DFT results

Within HSE06+D3, monoclinic B6O7N5H11 in P2_1 is found to have a calculated energy band gap of 6.4 eV.

Within HSE06, monoclinic ZnSi3ON4 in C2/m is found to have a calculated energy band gap of 4.8 eV.

Within HSE06, monoclinic MgCdSb4 in C2 is found to have a calculated energy band gap of 0.6 eV.

Within HSE06, monoclinic K2In2TeS3 in C2/c is found to have a calculated energy band gap of 2.6 eV.

monoclinic Si13As9 in P2/m was studied in HSE06, where its calculated energy band gap equals 1.1 eV.

Ca2Ge in Fm-3m was studied in HSE06, where its calculated energy band gap equals 1.0 eV.

MgInSbSe in Pmn21 was studied in HSE06, where its calculated energy band gap equals 1.1 eV.

Within HSE06, monoclinic Hg8Mo3O13 in P2/c is found to have a calculated energy band gap of 2.0 eV.

tetragonal Li2BeGeS4 in I-4 was studied in HSE06, where its calculated energy band gap equals 3.9 eV.

tetragonal Lu2Si2O7 in P4_12_12 was studied in HSE06, where its calculated energy band gap equals 7.0 eV. Measurements on Lu2Si2O7 (C2/m) find an optical gap of 7.15 eV (10 K, exciton peak in synchrotron VUV luminescence excitation).

Within HSE06, MgSnN2 in Pbam is found to have a calculated energy band gap of 2.1 eV. Experimentally, MgSnN2 (alloy, Fm-3m) has a band gap of 2.3 eV.

monoclinic Zn4BiSb7 in P2_1 was studied in HSE06, where its calculated energy band gap equals 1.2 eV.